First-principles data

| formula | space group | experiment | theory | result |
|---|---|---|---|---|
| BaSrHgGe | P4/nmm | - | DFT-r2SCAN | calculated density 6.50 g/cc; decomposition energy (negative if stable) 8 meV atom⁻¹; E_coh per atom 2.69 eV atom⁻¹ |
| Si3B4O12 | Fdd2 | - | r2SCAN+rVV10 | calculated density 2.19 g/cc; decomposition energy (negative if stable) 50 meV atom⁻¹; E_coh per atom 6.61 eV atom⁻¹ |
| potassium zinc tin antimonide K4Zn7Sn6Sb10 | R3m, rhombohedral | - | DFT-HSE06 | volume per atom 30.2 A^3/atom |
| lanthanum aluminum silicide LaAl2Si2 | P-3m1, trigonal | - | DFT-r2SCAN | volume per atom 21.8 A^3/atom |
| Sc4As3Se | Pm-3m | - | DFT-r2SCAN | volume per atom 20.4 A^3/atom |
| gadolinium digermanate (001) surface | P1, triclinic | - | DFT-r2SCAN | surface energy σ 0.94 J/m^2 |
| niobium oxydiiodide | C2, monoclinic | NbOI2 (C2): optical gap = 1.74 eV (nanostructure, 100 nm, optical absorption) | r2SCAN+rVV10 | computed bandgap energy 1.06 eV |
| beryllium cobalt oxide BeCo2O4 | Fd-3m, cubic | - | r2SCAN+U | E_f -1.73 eV atom⁻¹ |
| Pb4AsP3 | R-3 | - | DFT-HSE06 | computed bandgap energy 1.30 eV |
| Li4Cu3Ge2C6 | P-3m1, trigonal | - | DFT-r2SCAN | net magnetization 0.00 μ_B/atom |
| Pt-Cu-Ga-Al compound PtCu3Ga4Al4 | P-43m, cubic | - | DFT-r2SCAN | volume per atom 16.0 A^3/atom |
| Co4Rh2O9 | P-3c1 | - | DFT-r2SCAN | bulk modulus 267 GPa |
| Pt5SbSe3 | P-1, triclinic | - | DFT-r2SCAN | volume per atom 19.4 A^3/atom |
| V2Au3N | P-3m1 | - | DFT-PBEsol | phonon-limited resistivity along the most conductive direction at 300 K 8.90 μΩ-cm; electrical resistivity anisotropy ratio (max/min) 2.46; electron-phonon resistivity at 77 K in the Ziman approximation 1.40 μΩ-cm; phonon-limited TCR at 300 K 0.400 % per K; electron momentum relaxation time at 300 K (Drude model) 17.3 fs; DFT-PBEsol intraband plasma frequency 5.05 eV |
| Y3GaC | Pm-3m | - | DFT (LDA) | net magnetization 0.00 μ_B/atom |
| radium lutetium tantalum oxide Ra2LuTaO6 | R-3m, rhombohedral | - | PBE0 | ion-clamped dielectric constant 4.15; min ω_opt(Γ) 65 1/cm; frequency of the highest optical mode at the Γ point (LO–TO splitting included) 816 1/cm |